platinum palladium silicide PtPdSi (space group P6̄2m) by SevenNet-l3i5 (machine-learned potential) (remark: without LO-TO splitting) -> highest zone-center phonon frequency 352 cm-1
dolomite CaMgC2O6 (space group R-3) by GGA-PBEsol (remark: without LO-TO splitting) -> highest zone-center phonon frequency 1441 cm-1; vs measured: highest zone-centre phonon 1441 cm⁻¹ (295 K, Raman)
ruthenium iridium nickel silicide RuIrNiSi₆ (space group Imm2) by MACE-MPA-0 (machine-learned potential) (remark: without LO-TO splitting) -> highest zone-center phonon frequency 356 cm-1
SrHfSb₂Se₂ (space group P4mm) by r²SCAN (remark: without LO-TO splitting) -> highest zone-center phonon frequency 180 cm-1
BaSbCl (space group Cc) by GGA-PBE (remark: without LO-TO splitting) -> highest zone-center phonon frequency 116 cm-1
Fe5Co2Ni3 (space group P2/m) by PET-OMat-S (machine-learned potential) (remark: without LO-TO splitting) -> highest zone-center phonon frequency 286 cm-1
CuPt-ordered InGaAs₂ by PBE+D3(BJ) (remark: without LO-TO splitting) -> highest zone-center phonon frequency 251 cm-1
indium scandium nitride In₅Sc₃N₈ (space group P4̄) by SevenNet-l3i5 (machine-learned potential) (remark: without LO-TO splitting) -> highest zone-center phonon frequency 589 cm-1
Co-Ag compound CoAg (space group Pm3̄m) by PET-OMat-S (machine-learned potential) (remark: without LO-TO splitting) -> highest zone-center phonon frequency 207 cm-1
Mg-Sc-Cd-Al compound MgSc₄CdAl₂ (space group R3̄m) by LDA (remark: without LO-TO splitting) -> highest zone-center phonon frequency 289 cm-1
carbon (space group R3̄m), ε_biax = -3% in the (0001) plane by GFN1-xTB (tight binding) (remark: without LO-TO splitting) -> highest zone-center phonon frequency 1704 cm-1; vs measured: unstrained C (diamond, Fd-3m): highest zone-centre phonon 1331 cm⁻¹ (Raman)
CoNiGe4 (space group R-3m) by PET-OMat-S (machine-learned potential) (remark: without LO-TO splitting) -> highest zone-center phonon frequency 231 cm-1
Ag₃TaSe₂Te₂ (space group Cmm2) by GGA-PBEsol (remark: without LO-TO splitting) -> highest zone-center phonon frequency 252 cm-1
hexagonal La2O2S (space group P-3m1), +2.25% shear strain between [11-20] and [1-100] by GGA-PBE (remark: without LO-TO splitting) -> highest zone-center phonon frequency 393 cm-1
AgCoO2 (space group R-3m), +4.5% shear strain between [0001] and [11-20] by PET-OMat-S+D3(BJ) (machine-learned potential) (remark: without LO-TO splitting) -> highest zone-center phonon frequency 673 cm-1
Janus SnSSe (space group P3m1), +1.2% uniaxial strain along [11-20] by PBE+D3(BJ) (remark: without LO-TO splitting) -> highest zone-center phonon frequency 303 cm-1